First-principles data

According to AM05, alpha-cesium chloride (Pm3̄m, No. 221) has a cell volume per atom of 35.8 A^3/atom. In experiments on CsCl (Pm-3m), the volume is 35.04 Å³/atom (diffraction).
At the PBE+D3(BJ) level, NbW2MoS8 (Pmm2) (-1% biaxial strain in the (010) plane) shows a cell volume per atom of 17.3 A^3/atom.